{"compound": "SnGeCr2Te6", "system": "two-dimensional structure", "method": "PBE", "average electron effective mass [m₀]": 0.65}
{"compound": "β-NaFeO2-type LiInSe2", "system": "(010) facet, 12.8 Å film", "method": "PBE0@PBE", "ionisation energy [eV]": 7.07}
{"compound": "zirconium phosphide ZrP2", "space_group": "Pnma", "system": "(010) facet, 5.2 Å film", "method": "PBEsol", "E_surf [J m⁻²]": 1.46}
{"compound": "In3Sb3SeTe5S3", "space_group": "Cm", "method": "PBE+D3(BJ)", "theoretical density [g cm⁻³]": 6.126, "average distance from each atom to its closest neighbor [Å]": 2.781, "unit cell dimension a [Å]": 20.92, "cell length b [Å]": 4.108, "c-axis lattice parameter [Å]": 10.78, "interaxial angle β in the conventional cell [°]": 117.0}
{"compound": "strontium iron arsenide SrFe2As2", "space_group": "I4/mmm", "system": "(100) facet, 7.9 Å film", "method": "PBE", "N(E) within ~0.2 eV of E_F [states/eV per atom]": 0.743, "spin polarization around the Fermi energy [%]": 5.16, "maximum spin magnetic moment on a single atom [μ_B]": 1.994}
{"compound": "CdBiO2Cl", "space_group": "P21/m", "system": "sheet, 1 layer", "method": "PBE+D3(BJ)", "electron affinity (EA) [eV]": 3.72}
{"compound": "BN", "space_group": "P-6m2", "method": "non-SCC DFTB+LJ (tight binding)", "remark": "doubtful", "average electron effective mass [m₀]": 0.79}
{"compound": "Ga2Al2PN3", "space_group": "Fmm2", "system": "(110) facet, 4.8 Å film", "method": "HSE06@PBE", "ionisation energy [eV]": 5.28}
{"compound": "CdZnO2", "space_group": "Pmc21", "system": "(010) surface, 18.2 Å film", "method": "PBE", "ionisation energy [eV]": 5.50}
{"compound": "ordered AlAs0.5Sb0.5", "space_group": "R3m", "system": "(11-20) facet, 6.3 Å film", "method": "HSE06@PBE", "ionisation energy [eV]": 5.39}
{"compound": "nickel oxide NiO", "space_group": "R-3m", "system": "neutral H_i center, 28-atom cell, O-rich", "method": "PW91", "remark": "doubtful: it includes the strain energy of another functional's geometry", "formation energy [eV]": 1.99}
{"compound": "ordered Cd0.75Zn0.25S", "space_group": "P-43m", "system": "neutral v_Cd center, 32-atom cell, from the pure elements", "method": "MACE-MPA-0 (machine-learned potential)", "formation energy [eV]": 2.53}
{"compound": "ZnTe", "space_group": "F-43m", "system": "(110) surface, 4.3 Å film", "method": "SCAN", "calculated electronic band gap [eV]": 2.57, "observed": "bulk ZnTe (zinc blende, F-43m): band gap = 2.25 eV"}
{"compound": "cadmium chromium sulfide CdCr2S4", "space_group": "I4_1/amd", "method": "PBEsol+U", "maximum spin magnetic moment on a single atom [μ_B]": 3.216, "observed": "CdCr2S4 (normal cubic spinel, Fd-3m): ordered moment = 3 μB (single crystal, for Cr, 2 K, SQUID magnetometry)"}
{"compound": "monoclinic AlGaO3", "space_group": "C2/m", "system": "(100) surface, 17.7 Å film", "method": "PBEsol", "electron affinity (EA) [eV]": 3.89}
{"compound": "Ni-Ag-Cu compound NiAgCu2", "space_group": "P4mm", "system": "(110) facet, 5.7 Å film", "method": "r2SCAN", "average distance from each atom to its closest neighbor [Å]": 2.448, "z_max − z_min of the slab's atomic positions [Å]": 4.142, "minimum nearest-neighbour distance [Å]": 2.336}